trigonal BC2Nb (#156) | PET-OMat-S (machine-learned potential) | lowest q = 0 optical phonon frequency ν_opt (minus sign if imaginary): -250.2 cm-1
RbCrMo2O8 (P-3) | PBE+U | largest on-site spin moment: 2.880 μB
orthorhombic ordered Hf0.75Zr0.25Se2 (#25) | DFT (PBE) (remark: doubtful: the gap is so narrow that the bands may be inverted) | CBM effective mass: 0.47 m_0
trigonal CsFeO8S2 (#164) | PBE+U | magnetic moment per atom: 0.0 μB/atom
B3 hafnium nitride, +2.4% biaxial strain in the (001) plane | PW91 | DOS within ~0.2 eV of EF: 0.339 states/eV per atom | mean Fermi velocity ⟨vF⟩: 7.188 10⁵ m/s | strain energy: 15.42 meV per atom | ⟨σ∥⟩ (tension positive): 6.832 GPa
zinc-blende indium antimonide | optB88-vdW | volume: 37 Å³/atom; vs measured: volume 33.98 Å³/atom (diffraction)
tetragonal O6Sr2TiZr (#87), at 1.5 GPa | DFT (PBEsol) | volume: 13 Å³/atom
tetragonal Au3Fe2Ni3 (#115) | DFT (PBE) | volume: 14 Å³/atom
δ-molybdenum mononitride (#186), started as P63mc | PET-OMAD-S (machine-learned potential) | formation energy per atom: -0.6 eV atom⁻¹; vs measured: MoN (phase not stated): formation enthalpy -17 kcal/mol
CoPt5GeSi5 (Pm) | MACE-MPA-0 (machine-learned potential) | lowest q = 0 optical phonon frequency ν_opt (minus sign if imaginary): 59.69 cm-1
orthorhombic B6CoFe2Ni3 (#38), -1.5% biaxial strain in the (010) plane | revTPSS | magnetic moment per atom: 0.2 μB/atom
tetragonal ordered Hf0.5Ti0.5O2 (#115) | r2SCAN+rVV10 | calculated VBM–CBM gap: 2.7 eV; vs measured: Hf0.5Ti0.5O2 (orthorhombic, Pbcn): optical gap 3.42 eV (film, as deposited, indirect allowed transition, XPS Hf:Ti 0.48:0.52, optical absorption)
L12 titanium trialuminide (#221) | SevenNet-0 (machine-learned potential) | polycrystalline longitudinal sound velocity: 5.675 km/s | shear sound speed (polycrystalline): 1.717 km/s | Debye temperature (elastic): 232.3 K; vs measured: TiAl3 (I4/mmm): Debye temperature 681 K (single crystal, 295 K, from elastic constants, ultrasonic velocities)
tetragonal O6Sr2TiZn (#123) | DFT (PBEsol) | volume: 12 Å³/atom
orthorhombic Al6NbTa2 (#21) | WC | calculated VBM–CBM gap: 0.0 eV
hexagonal N2O2VY2 (#187), at 2.5 GPa | DFT (PBE) | DOS within ~0.2 eV of EF: 0.446 states/eV per atom | DOS spin polarization near EF: 83.25 % | largest on-site spin moment: 0.585 μB
MoWSSe3 (P3m1), -1.5% uniaxial strain along [0001] | B3LYP | calculated VBM–CBM gap: 1.6 eV
tetragonal VMoO5 (vanadyl molybdate) (#85), +2.4% biaxial strain in the (001) plane, other dimensions held | rev-vdW-DF2 | average nearest-neighbor distance: 1.737 Å | shortest center-to-vertex distance in the V coordination polyhedron: 1.616 Å | longest V–X distance (X = first-shell neighbor): 1.616 Å
VPtNi (Pmmm) | DFT (PBEsol) | formation energy per atom: -0.4 eV atom⁻¹
tetragonal ordered InSb0.6As0.4 (#119), -2.25% biaxial strain in the (001) plane | vdW-DF2 (remark: doubtful) | strain energy: 5.465 meV per atom
double perovskite strontium zinc tungstate (#14), +1% biaxial strain in the (001) plane | MACE-MPA-0 (machine-learned potential) | volume: 13 Å³/atom; vs measured: unstrained Sr2ZnWO6 (P21/c): volume 12.52 Å³/atom (diffraction)
tetragonal Ge2O6TiZr (#107) | r2SCAN0 | calculated VBM–CBM gap: 3.4 eV
trigonal AlLaP2 (#156) | DFT (PBE) | volume: 28 Å³/atom
trigonal In2LaO6Y (#156), at 6 GPa | CHGNet 0.3.0 (machine-learned potential) | volume: 13 Å³/atom